HSE06 run on Be2CuBS4 (space group I-4) finished: ΔH_f = -0.79 eV/atom
r²SCAN+rVV10 run on IrSrSi (space group P4/nmm) finished: ΔH_f = -0.80 eV/atom
PBEsol, harmonic run on LiAcH3 (space group Pm-3m) finished: minimum PBEsol ω_opt at Γ (< 0 if imaginary) = 313 cm⁻¹, highest zone-centre vibrational frequency in PBEsol neglecting LO–TO splitting = 996 cm⁻¹, PBEsol-calculated frequency of the lowest-lying cell-doubling phonon (negative for an unstable mode) = 57 cm⁻¹, PBEsol frequency of the most unstable phonon mode (negative, or 0 if no mode is unstable) = 0 cm⁻¹, maximum lattice vibrational frequency at the PBEsol level = 1093 cm⁻¹, PBEsol mean phonon frequency ⟨ω⟩ = 519 cm⁻¹
PBEsol run on Sn2Nb3ZrC2 (space group P3m1), wavelength: 450, thickness: 10 finished: chroma √(a*² + b*²) = 3, solar absorption efficiency of a flat surface = 42 %, visible light transmittance of a film 10 nm thick = 28 %, hyperbolic bandwidth = 0.00 eV, 450 nm reflectivity contrast between light polarizations = 1 points
LDA run on NbScCa2O6 (space group R3) finished: magnetic moment per atom = 0.00 Bohr magnetons per atom
r²SCAN, from the optical spectrum run on PdAsS (space group P213) finished: Drude plasma frequency = 2.93 eV
r²SCAN+rVV10 run on aluminium triiodide (space group P21/c) finished: V/N = 41.0 Å³ per atom; vs experiment: volume 41.17 Å³/atom (diffraction)
r2SCAN run on Zn9Mo (space group R-3m) finished: ΔH_f = 0.02 eV/atom
r2SCAN run on TlNaSe (space group P4/nmm) finished: V/N = 28.0 Å³ per atom
r²SCAN+rVV10 run on anti-CdCl2-type dicesium oxide (space group R-3m) finished: conduction-band effective mass = 0.38 m₀
r2SCAN run on Ga8Au (space group I4/mmm) finished: ΔH_f = 0.09 eV/atom
r2SCAN run on Ga6Ge2SiS3 (space group Pna21) finished: theoretical bandgap energy = 1.43 eV
r²SCAN+rVV10 run on Ag2NaSbTe4 (space group P4/mmm) finished: magnetic moment per atom = 0.00 Bohr magnetons per atom
r2SCAN run on PdBe2S3 (space group P-4m2) finished: mass density = 3.85 g/cc, E_compound − E_competing phases = 12 meV/atom, cohesion energy = 4.39 eV/atom
r2SCAN run on diarsenic tritelluride (space group P-3m1) finished: effective hole mass m_h* along the direction of largest mass = 0.24 m₀, hole density-of-states effective mass = 1.06 m₀, energy separation between the highest and second-highest valence bands at the VBM k-point = 0.55 eV, closest approach in energy of the top valence band to the next lower band around the VBM = 0.26 eV; vs experiment: As2Te3 (monoclinic, P21/c): hole mass 0.5 m_e (density-of-states)
HSE06 run on Sr3SiO (space group Pnma) finished: ΔH_f = -1.36 eV/atom